## Li3NbO4 [I-42m]
AM05 results
enthalpy of formation: -2.5 eV per atom

## IrNiCu [I4mm], at 7.5 GPa
DFT (PBEsol) results
density of states within about 0.2 eV of the Fermi energy: 1.260 states/eV per atom
average Fermi velocity: 2.713 10⁵ m/s

## In₄Al₂AsSb₅ [P3m1, #156], +1% biaxial strain in the (0001) plane
HISS results
mean atomic volume: 32 A^3/atom

## MgVO₃ [Cmcm, #63]
HSE06+BSE results
lowest direct exciton binding energy: 3.324 eV
energy of the lowest optically active exciton: 2.856 eV

## SbLaO₃ [R3m, #160]
vdW-DF-cx results
enthalpy of formation: -2.4 eV per atom

## HgMgSe2 [Pmc21], +2.4% biaxial strain in the (001) plane
DFT (PBEsol) results
computed bandgap: 0.6 eV

## cubic Laves phase SrPd₂ [Fd3̄m, #227]
DFT (LDA) results
mean atomic volume: 19 A^3/atom
experimental value: volume 19.77 Å³/atom (diffraction)

## YMoPb [P4/nmm, #129]
DFT (r2SCAN) results
mean atomic volume: 23 A^3/atom